Simulation summary

Crystal & Symmetry & System & Theory & Remark & Result & experiment \\
\hline
Sr2TeS & R-3m & - & TDDFT on the F centre (PBE0, in an embedded cluster) & - & mean F-center absorption energy (TDDFT) 2.17 eV; photon energy hν of the lowest F-centre band component (TDDFT) 1.80 eV; F-center band splitting (TDDFT) 0.55 eV & - \\
TaCu & P4/nmm & - & r²SCAN+rVV10 & - & average volume per atom 14.7 Å^3/atom & - \\
(111)-oriented B2 FeTi surface & - & spin polarization neglected & r²SCAN & - & γ$_{surf}$ 3.25 J m-2 & - \\
orthorhombic AuLaSrS$_{3}$ & Cmcm, no. 63 & - & HSE & - & calculated E$_{g}$^dir 2.54 eV & - \\
TaB & Cmcm & (131) surface & r²SCAN+rVV10 & - & γ$_{surf}$ 3.97 J m-2 & - \\
Mn3Fe & Immm & elements: metals & r²SCAN & - & formation energy E$_{f}$ of the most favorable swap defect between two different elements 0.29 eV & - \\
(100)-oriented orthorhombic Sc$_{3}$PN surface & Pnma, no. 62 & - & r²SCAN & - & E$_{vac}$ − E$_{F}$ 2.93 eV & - \\
hexagonal Zr$_{3}$AlN$_{2}$ & P6$_{3}$/mmc, no. 194 & - & r²SCAN & - & crystallographic density D$_{x}$ 6.11 g/cm³; formation energy with respect to competing phases 47 meV/atom; cohesive energy 6.48 eV per atom; N(E$_{F}$) 0.39 per eV per atom & - \\
trigonal tungsten sulfoselenide & P$\bar{3}$m1, no. 164 & - & DD-r²SCANH with spin-orbit coupling & - & calculated band-gap energy 1.34 eV & WSeS (P3m1): optical gap = 1.9 eV (film, 1 layer, 0 K, photoluminescence) \\
PrHgTl & P-62m & - & r²SCAN & - & crystallographic density D$_{x}$ 10.97 g/cm³; formation energy with respect to competing phases 67 meV/atom; N(E$_{F}$) 0.40 per eV per atom & - \\
monoclinic Mo$_{2}$ZnO$_{7}$ & P2$_{1}$, no. 4 & Rh$_{\mathrm{Zn}}$ defect & the study of a defect in HSE06 (with r²SCAN's lattice and size correction) & - & HSE06 donor charge transition level below the conduction band minimum 2.70 eV; HSE06 defect acceptor level above the VBM 4.50 eV; HSE06 depth of the defect's deepest level from the nearer band edge 2.37 eV & - \\
orthorhombic CoSc$_{2}$P & Amm2, no. 38 & - & r²SCAN & - & magnetization M 0.00 Bohr magnetons per atom & - \\
cubic barium stannate & Pm$\bar{3}$m, no. 221 & - & r²SCAN & - & static ε$_{r}$ 18.3 & static permittivity = 18 (perovskite, 298 K) \\
orthorhombic SnSr$_{4}$O$_{6}$ & Cmce, no. 64 & - & r²SCAN & - & bulk elastic modulus 105 GPa & - \\
triclinic Al$_{27}$As$_{26}$N & P1, no. 1 & - & HSE & - & calculated band-gap energy 1.97 eV & - \\
monoclinic NdSBr & P2$_{1}$/c, no. 14 & - & HSE & 4f levels left out & calculated E$_{g}$^dir 3.56 eV; calculated fundamental gap including spin–orbit effects 3.49 eV & - \\